Computed values

Calculations on a Ru-on-Sn substitution in rutile SnO2 in P42/mnm, No. 136 (site fraction 1/8) with HSE06 yield an a of 4.720 Å, a length of lattice vector c of 3.185 Å, a mean distance between the dopant and its 6 nearest neighbours of 1.997 Å and a change in average atomic volume of -1.579 %.

Calculations on neutral interstitial C in Fe2CoNi3 in Cmmm, No. 65 (36-atom simulation cell) with PBEsol yield an electronic density of states near the Fermi level (within about 0.4 eV) of 0.861 states/eV per atom, a DOS spin polarization near EF of -47.90 %, a total spin moment per cell of 50.76 μ_B and a maximum spin magnetic moment on a single atom of 2.726 μ_B.

Calculations on Tl2ZnSnSe4 in I-42m, No. 121 with r²SCAN+SOC yield a directionally averaged hole effective mass (harmonic mean) of 0.608 m0.

With PBEsol, we obtain for TlMnCl3 in Pnma a maximum spin magnetic moment on a single atom of 4.387 μ_B. As measured, TlMnCl3 (phase not stated) has an ordered moment of 4.7 μB (for Mn, 77 K).

With r²SCAN+D3(BJ)-ATM, we obtain for a Sb-on-Y substitution in hexagonal YSi2 (site fraction 1/8) an electronic density of states near the Fermi level (within about 0.4 eV) of 0.504 states/eV per atom.

Calculations on an Al-on-Si substitution in SiO2 in Pnnm, No. 58 (site fraction 1/16) with PBE0 yield a calculated largest energy gap near the Fermi level of 5.356 eV, a calculated highest occupied to lowest unoccupied eigenvalue gap of 2.562 eV, a total spin moment per cell of 1 μ_B and a maximum spin magnetic moment on a single atom of 0.405 μ_B. In experiments on undoped SiO2 (phase not stated), the band gap is 9.1 eV (298 K).

With PBEsol, we obtain for Fe3PtNi3 in I4mm, No. 107 (remark: doubtful: it relaxed to a cell whose proportions differ from the given one's by over 8%) a bulk modulus K of 221 GPa.

Calculations on Se substituting for S (next to 1 Cu and 1 S) in CsCuS4 in P212121 (1 in 32) with PBEsol yield an a of 5.173 Å, a cell length b of 8.750 Å, a length of lattice vector c of 13.55 Å, a mean distance between the dopant and its 2 nearest neighbours of 2.314 Å and a change in average atomic volume of 0.369 %.

With MACE-MPA-0 (machine-learned potential), we obtain for an As-on-Sn substitution in TaNbSn4 in I4/mcm, No. 140 (site fraction 1/16) a ΔE_sub of -0.11 eV.

With LDA, we obtain for Al4PAsSb2 in Amm2 a calculated VBM–CBM gap of 0.57 eV.

With PBEsol, we obtain for the V3Mo3Si2 (10-10) surface in R32, No. 155 (9.7 Å slab) a surface energy γ of 3.13 J/m².

With PBEsol, we obtain for the Na4LiI5 (100) surface in Immm, No. 71 (6.7 Å slab) an ionisation energy of 5.43 eV.

Calculations on Ru substituting for Ir in NaBaIrH6 in F-43m (1 in 4) with MS0 yield a calculated largest energy gap near the Fermi level of 2.997 eV.

Calculations on a neutral P antisite on the Ag site in a sheet of Ag2CdP2S6 (relative to the pure elements, supercell of 33 atoms) with PET-OMat-S (machine-learned potential) yield an E_f of 2.10 eV.

Calculations on Lu2AuCu in Pmc21, No. 26 with rMS-RPBEl yield an electronic density of states near the Fermi level (within about 0.4 eV) of 0.679 states/eV per atom.

With r2SCAN, we obtain for the (11-20) surface of MgLaPt2Al2 in P-3m1 (8.8 Å film) a surface energy γ of 1.30 J/m².

With TM, we obtain for the (110) surface of MnRhNiAl in F-43m (8.3 Å film) a total magnetic moment per atom of 1.08 μB per atom.

With HSE06, we obtain for Ag4TeO4S in P213, No. 198 a formation energy of -0.73 eV atom⁻¹.

Calculations on chalcopyrite CdSiP2 with r²SCAN+SOC yield a calculated largest energy gap near the Fermi level of 1.595 eV and a calculated highest occupied to lowest unoccupied eigenvalue gap of 1.595 eV. In the lab, it shows a band gap of 2.34 eV (chalcopyrite, single crystal, 300 K, optical absorption edge).

Calculations on a Si-on-In substitution in rocksalt InAs (25% Si-doped) with PBEsol yield an electronic density of states near the Fermi level (within about 0.4 eV) of 0.461 states/eV per atom.

With vdW-DF3-opt1, we obtain for Pb4Sn4S2Te5Se in P2/m a formation energy of -0.42 eV atom⁻¹.

With HSE06, we obtain for CsLiCdO2 in C2/m, No. 12 an a of 11.53 Å, a cell length b of 3.678 Å, a length of lattice vector c of 8.429 Å, a ρ_calc of 5.392 g/cm3, a mean nearest-neighbour distance of 2.256 Å and a cell angle beta (conventional cell) of 101.6 degrees.

With optPBE-vdW, we obtain for RuCo2Ni2 in C2/m, No. 12 an electronic density of states near the Fermi level (within about 0.2 eV) of 1.423 states/eV per atom, a DOS spin polarization near EF of -22.07 % and a maximum spin magnetic moment on a single atom of 1.438 μ_B.

With HSE06, we obtain for the Ag6ZnSn2 (110) surface in Immm, No. 71 (5.7 Å slab) a vacuum work function of 4.40 eV.

Calculations on the (100) surface of HfZrZn4 in Immm (8.5 Å film) with LDA yield a vacuum work function of 4.65 eV.

Calculations on a neutral vacant Ga site in CaAg3Ga2 in P6/mmm, No. 191 (relative to the pure elements, supercell of 36 atoms) with PET-MAD-S 1.6 (machine-learned potential) yield an E_f of 1.01 eV.

Calculations on a (10-10) film of Zr3O (about 8 Å thick, with S for the outermost O) with PBEsol yield a vacuum work function of 3.35 eV.

With PBEsol, we obtain for LaH2F in P63mc, No. 186 an energy relative to the composition-weighted average of LaF3 and LaH3 in their P63/mmc forms of 31.50 meV/atom.

With PET-OMat-S (machine-learned potential), we obtain for a neutral vacant Ir site in SrIr2B2 in Fddd, No. 70 (relative to the pure elements, supercell of 30 atoms) an E_f of 2.64 eV.

With PBEsol, we obtain for a neutral vacant Sr site in SrB2PbO6 in R-3, No. 148 (40-atom simulation cell) a calculated largest energy gap near the Fermi level of 1.860 eV and a calculated highest occupied to lowest unoccupied eigenvalue gap of 0.000 eV.

With PBEsol, we obtain for the Ga3Al2P3Sb2 (11-20) surface in R3m, No. 160 (6.1 Å slab) an electron affinity of 5.00 eV.

Calculations on Cd2ZnSeTe2 in I-4m2, No. 119 with optB88-vdW yield a Debye temperature from elastic constants of 174.7 K.